hexagonal IrCu (space group P-6m2, No. 187) by PBEsol -> volume per atom 13.0 Å3/atom
KLiSe (space group P4/nmm), +1.5% biaxial strain in the (110) plane by PBEsol -> volume per atom 24.3 Å3/atom [lab value: unstrained KLiSe (P4/nmm): volume 24.62 Å³/atom (diffraction)]